Calculated properties

We ran PBEsol on Cu₂AlBSe₄ [No. 82] and found that its energy of formation is -0.4 eV/atom.
We ran PET-OMAD-S (machine-learned potential) on MgZnCd₂Te₄ [No. 6] and found that its volume is 32 Å³/atom.
We ran LDA on Ta₆BSi₂ [No. 189] and found that its density of states within about 0.2 eV of the Fermi level is 1.023 states/eV per atom.
When Ta₆GaSb [No. 200] is calculated with LDA, the energy of formation is -0.1 eV/atom.
We ran HSE06 on SnHg₃S₄ [No. 215] and found that its lowest optical phonon at the zone centre (negative if imaginary) is 23.07 cm⁻¹.
We ran PBEsol on Ti₂PdB₂ [No. 65] and found that its elastic Debye temperature is 678.5 K.
We ran HSE06+D3(BJ) on CuC2N2O2 [P-1] (remark: not the ground state) and found that its energy of formation is -0.3 eV/atom.
When Hf₂RhAu₃ [No. 99] (+1% uniaxial strain along [110]) is calculated with TM, the density of states within about 0.2 eV of the Fermi level is 0.455 states/eV per atom, the energy relative to the unstrained cell is 1.433 meV/atom and the uniaxial stress, positive in tension is 2.765 GPa.
When AgGaSTe [No. 9] is calculated with RS-DDH, the calculated smallest direct gap is 1.440 eV.
We ran PBEsol+SOC on ZrTiCl₄F₂ [No. 139] and found that its density of states within about 0.4 eV of the Fermi level is 0.475 states/eV per atom, its largest spin moment on one atom is 1.314 μB and its largest orbital moment on one atom, in size is 0.061 μB.
When LaSc₂NSe₂ [No. 164] is calculated with mBEEF, the energy of formation is -1.7 eV/atom.
We ran PET-OMAD-S (machine-learned potential) on Cs₂Rb₂Br₃I [No. 65] and found that its shear modulus (Hill average) is 5.34 GPa, its Young's modulus (Hill average) is 14.01 GPa, its highest zone-centre vibration of the computed cell is 90.37 cm⁻¹, its energy of mixing from Rb4Br3I and Cs4Br3I in the Cmmm structure is 5.080 meV/atom, its Poisson's ratio (Hill average) is 0.312 and its longitudinal speed of sound in a polycrystal is 2.311 km/s.
When BaCd₂ [No. 191] is calculated with r2SCAN (remark: doubtful: it relaxed to a cell whose proportions differ from the given one's by over 8%), the lowest optical phonon at the zone centre (negative if imaginary) is 74.83 cm⁻¹.
When Li4AgNI2 [Immm] is calculated with HSE06, the density is 3.942 g/cm³, the mean distance to the nearest neighbour is 2.211 Å, the lattice constant a is 4.188 Å, the lattice constant b is 6.571 Å, the lattice constant c is 12.35 Å and the mean distance from the Ag site to its 2 nearest neighbours is 2.094 Å.
When Ba₂Ag₅YSe₅S [No. 8] is calculated with r2SCAN+rVV10, the energy of formation is -1.2 eV/atom.
We ran optB88-vdW on Mg₃VO₄ [No. 13] (-3.6% biaxial strain in the (100) plane) and found that its largest spin moment on one atom is 2.167 μB.
When NiSi [Pmmn] is calculated with r2SCAN (remark: without LO-TO splitting), the top optical phonon is 422 cm-1. Experiment gives NiSi (Pnma) a highest zone-centre phonon of 398 cm⁻¹ (film, Raman scattering at room temperature).
When In₂AlGa₃N₆ [No. 1] is calculated with PBE0, the calculated smallest direct gap is 2.952 eV.
We ran PBEsol on TaPd₅ [No. 65] and found that its bulk modulus is 217 GPa.
We ran r2SCAN+D3(BJ) on GeSiC₂ [No. 187] and found that its lowest optical phonon at the zone centre (negative if imaginary) is 38.93 cm⁻¹, its mean lattice thermal conductivity at 300 K is 57.23 W/(m K), its lattice thermal conductivity across the c axis at 300 K is 84.78 W/(m K) and its mean lattice thermal conductivity at 300 K with a single isotope of each element is 60.20 W/(m K).
When chalcopyrite ZnGeP₂ (+3.6% biaxial strain in the (001) plane) is calculated with GW (G0W0 from r2SCAN), the calculated smallest direct gap is 1.603 eV. When unstrained ZnGeP2 (chalcopyrite, I-42d) is measured, the smallest direct gap is 2.37 eV (300 K, A transition, pseudodirect material).
When ScTi₃N₄ [No. 221] (on the lattice of ScHf3N4) is calculated with PBEsol+DMFT, the largest lasting moment of a d shell in the paramagnet is 0.143 μB, the largest instantaneous moment of a d shell is 1.418 μB and the mass enhancement of the quasiparticles is 1.242.
When InPb [No. 70] is calculated with PBEsol+D3(BJ), the calculated band gap is 0.0 eV. In experiments on InPb (phase not stated), the band gap is 0 eV (a metal, no gap).
We ran SevenNet-l3i5 (machine-learned potential) on Sr₂Cu₂SSeF₂ [No. 99] and found that its bulk modulus is 60 GPa.